{"formula": "Heusler YCu2In", "sg": "Fm-3m, cubic", "observed": "volume = 17.98 Å³/atom (diffraction)", "xc": "DFT-LDA", "volume [Å³/atom]": 17}